DFT results

a rhombohedral Co2Ru5(11-20) slab [No. 166] (5.3 Å thick film) was studied in r2SCAN meta-GGA, where its theoretical band gap E_g equals 0.00 eV.
Within PBEsol+DMFT, a tetragonal MoSi2Ta2(100) slab [No. 127] (6.5 Å thick film) is found to have a theoretical band gap E_g of 0.00 eV.
Within HISS, a monoclinic Ag2Au5In3(001) slab [No. 15] (10.3 Å thick film) is found to have a theoretical band gap E_g of 0.00 eV.
Within EV93, orthorhombic As3BiCa8O2 [No. 38] is found to have a theoretical band gap E_g of 1.32 eV.
cubic Ag7Al8Ni [No. 221] was studied in r2SCAN+rVV10, where its theoretical band gap E_g equals 0.00 eV.
Within WC, D019 Ni3Sn is found to have a theoretical band gap E_g of 0.00 eV. When Ni3Sn (P63/mmc) is measured, the band gap is 0 eV (metallic, no gap).
trigonal CGeSZn [No. 156] was studied in HSE06 hybrid DFT, where its theoretical band gap E_g equals 2.32 eV.
a tetragonal HfNbSnTi(110) slab [No. 99] (4.9 Å thick film) was studied in HSE06 hybrid DFT, where its theoretical band gap E_g equals 0.00 eV.
Within DFT-LDA, an orthorhombic K2Li2SnTe4(110) slab [No. 42] (17.3 Å thick film) is found to have a theoretical band gap E_g of 1.10 eV.
Within HSE12s, LiSrZnF6 [P312] is found to have a theoretical band gap E_g of 0.00 eV.
Within HSE06+D3, an isolated sheet of monoclinic Se8Sn3Zr [No. 10] (2-layer slab) is found to have a theoretical band gap E_g of 0.92 eV.
The (101) surface of Ti5InBi2 [I4/mcm] (12.0 Å film) was studied in HSE06 hybrid DFT, where its theoretical band gap E_g equals 0.00 eV.